Simulation summary

As measured, Na4MgGe2Se6 (C2) has a band gap of 2.53 eV (UV-vis-NIR diffuse reflectance). At the PBE0 level, Na4MgGe2Se6 (C2) shows a calculated maximum gap around the Fermi energy of 3.562 eV and a calculated energy gap between occupied and unoccupied states of 3.562 eV.

At the HISS+SOC level, a 2D form of NiS2 shows a calculated maximum gap around the Fermi energy of 3.238 eV and a calculated energy gap between occupied and unoccupied states of 3.238 eV.

At the mBEEF level, MgCd4HgS6 (Cm) shows a calculated maximum gap around the Fermi energy of 1.775 eV and a calculated energy gap between occupied and unoccupied states of 1.775 eV.

According to HSE, Bi substituting for Sn in SnSi2Ge3 (Cc) (1 in 6) has a calculated maximum gap around the Fermi energy of 0.535 eV and a calculated energy gap between occupied and unoccupied states of 0.000 eV.

At the B3LYP level, Sr3ScRhO6 (R-3c) shows a calculated maximum gap around the Fermi energy of 4.510 eV and a calculated energy gap between occupied and unoccupied states of 4.510 eV.

At the r2SCAN+rVV10 level, a neutral Ga-on-In antisite in InGa3P3Sb (Pm) (32-atom cell) shows a calculated maximum gap around the Fermi energy of 0.202 eV and a calculated energy gap between occupied and unoccupied states of 0.202 eV.

According to vdW-DF2, a Mg substitutional on Ag in BaScAgS2Se (Cmcm) (1 of 6 replaced) has a calculated maximum gap around the Fermi energy of 1.271 eV and a calculated energy gap between occupied and unoccupied states of 0.000 eV.

At the DFT-LDA level, a Se substitutional on O (site 1 of 2) in La3LuO6 (R-3) (1 of 24 replaced) shows a calculated maximum gap around the Fermi energy of 3.113 eV and a calculated energy gap between occupied and unoccupied states of 3.113 eV.

At the DFT-LDA level, a neutral B vacancy (site 2 of 3) in Al2B5N7 (Cm) (42-atom simulation cell) shows a calculated maximum gap around the Fermi energy of 1.690 eV and a calculated energy gap between occupied and unoccupied states of 0.088 eV.

At the HSE level, a Tl substitutional on Ge in GeAs2Te4 (R-3m) (1 of 4 replaced) shows a calculated maximum gap around the Fermi energy of 0.444 eV and a calculated energy gap between occupied and unoccupied states of 0.000 eV.

According to HSE, a neutral S vacancy in CdHg3S2Te2 (Amm2) (32-atom simulation cell) has a calculated maximum gap around the Fermi energy of 0.961 eV and a calculated energy gap between occupied and unoccupied states of 0.961 eV.

At the HSE level, an O substitutional on N (site 1 of 2) in BaCuN (P-1) (1 of 12 replaced) shows a calculated maximum gap around the Fermi energy of 0.570 eV and a calculated energy gap between occupied and unoccupied states of 0.000 eV.

According to r²SCAN, a neutral Ga vacancy (next to 4 P) in In2Ga3P3S3 (Pm) (33-atom simulation cell) has a calculated maximum gap around the Fermi energy of 1.369 eV and a calculated energy gap between occupied and unoccupied states of 0.000 eV.

Experiment gives undoped ZnS (2H, P63mc) a band gap of 3.91 eV (2 K, gap at Gamma). At the HSE12s level, a Bi substitutional on Zn in wurtzite ZnS (1 of 18 replaced) shows a calculated maximum gap around the Fermi energy of 2.167 eV, a calculated energy gap between occupied and unoccupied states of 0.000 eV, a total magnetization of the cell of 1 Bohr magnetons and a largest atomic spin magnetic moment of 0.263 Bohr magnetons.

According to HSE, a Sb substitutional on Cd (site 1 of 2) in Cd2Zn5Te7 (R3m) (1 of 6 replaced) (remark: doubtful) has a calculated maximum gap around the Fermi energy of 0.728 eV, a calculated energy gap between occupied and unoccupied states of 0.000 eV, a total magnetization of the cell of 0.000 Bohr magnetons and a largest atomic spin magnetic moment of 0.000 Bohr magnetons.

At the RS-DDH level, Cs2IrOCl5 (Cmcm) shows a calculated maximum gap around the Fermi energy of 3.694 eV, a calculated energy gap between occupied and unoccupied states of 3.694 eV and a largest atomic spin magnetic moment of 0.861 Bohr magnetons.

As measured, LaAlO3 (R-3c) has a band gap of 5.6 eV (single crystal, optical measurement). According to sX-LDA, rhombohedral perovskite LaAlO3 has a calculated maximum gap around the Fermi energy of 5.123 eV and a calculated energy gap between occupied and unoccupied states of 5.123 eV.

According to PBE0, a neutral Cd vacancy (site 2 of 5) in Cd5ZnS3Se3 (P3m1) (36-atom simulation cell) (remark: doubtful: the moment doesn't fit the electron count, so bands are partly filled on this k-mesh) has a calculated maximum gap around the Fermi energy of 1.115 eV, a calculated energy gap between occupied and unoccupied states of 0.000 eV, a total magnetization of the cell of 1 Bohr magnetons and a largest atomic spin magnetic moment of 0.098 Bohr magnetons.

According to HSE, a neutral Al vacancy in LiTaCoAl (F-43m) (32-atom simulation cell) has a calculated maximum gap around the Fermi energy of 0.842 eV and a calculated energy gap between occupied and unoccupied states of 0.000 eV.

When AgInTe2 (I-42d) is measured, the band gap is 1.0 eV (approximate). According to RS-DDH, AgInTe2 (I-42d) has a calculated maximum gap around the Fermi energy of 0.790 eV and a calculated energy gap between occupied and unoccupied states of 0.790 eV.

At the DFT-LDA level, a Bi substitutional on Hf in HfZrSSe3 (P-3m1) (1 of 8 replaced) (remark: doubtful) shows a calculated maximum gap around the Fermi energy of 0.297 eV.

According to evGW0@r2SCAN, Hg substituting for Cd (site 4 of 4) in Cd4Zn4SSe7 (Pm) (1 in 8) has a calculated maximum gap around the Fermi energy of 1.674 eV and a calculated energy gap between occupied and unoccupied states of 1.674 eV.

Measurements on YScO3 (phase not stated) find a band gap of 5.8 eV (film, co-sputtered on Ge). At the r2SCANh level, a neutral O vacancy (site 1 of 2) in YScO3 (R3) (30-atom simulation cell) shows a calculated maximum gap around the Fermi energy of 3.347 eV and a calculated energy gap between occupied and unoccupied states of 1.626 eV.

Measurements on MgCr2O4 (Fd-3m) find a band gap of 3.1 eV (nanostructure). At the B3LYP level, a S substitutional on O (next to 3 Cr and 2 Mg) in MgCr2O4 (Cmcm) (1 of 24 replaced) (remark: not the ground state) shows a calculated maximum gap around the Fermi energy of 3.414 eV, a calculated energy gap between occupied and unoccupied states of 3.414 eV, a total magnetization of the cell of 36 Bohr magnetons and a largest atomic spin magnetic moment of 2.604 Bohr magnetons.

At the HSE level, a S substitutional on Se in ordered Mg0.5Cd0.5Se (P-4m2) (1 of 16 replaced) shows a calculated maximum gap around the Fermi energy of 2.457 eV and a calculated energy gap between occupied and unoccupied states of 2.457 eV.

At the HSE level, a Cu substitutional on Sn in AgSnInSe3 (Cmcm) (1 of 6 replaced) shows a calculated maximum gap around the Fermi energy of 1.224 eV and a calculated energy gap between occupied and unoccupied states of 0.000 eV.

In experiments on undoped As2Se3 (amorphous), the optical gap is 1.76 eV (298 K, Tauc gap). According to DFT-LDA, a Sc substitutional on As (6-fold site) in As2Se3 (C2/m) (1 of 12 replaced) has a calculated maximum gap around the Fermi energy of 0.681 eV and a calculated energy gap between occupied and unoccupied states of 0.681 eV.

At the HSE level, a W substitutional on Bi in Mg2YBiO6 (R3) (1 of 4 replaced) shows a calculated maximum gap around the Fermi energy of 2.887 eV and a calculated energy gap between occupied and unoccupied states of 0.000 eV.

At the HSEsol level, a neutral In-on-Ga antisite in InGaS2 (P63mc) (32-atom cell) shows a calculated maximum gap around the Fermi energy of 1.908 eV and a calculated energy gap between occupied and unoccupied states of 1.908 eV.

According to DFT-LDA, Li2CaMgCl6 (R3) has a calculated maximum gap around the Fermi energy of 5.470 eV and a calculated energy gap between occupied and unoccupied states of 5.470 eV.

According to HSE, half-Heusler LuPtSb (F-43m) has a calculated maximum gap around the Fermi energy of 0.449 eV and a calculated energy gap between occupied and unoccupied states of 0.449 eV.

At the vdW-DF-cx level, a neutral O vacancy in KGeO6I (P312) (27-atom simulation cell) shows a calculated maximum gap around the Fermi energy of 2.363 eV and a calculated energy gap between occupied and unoccupied states of 2.363 eV.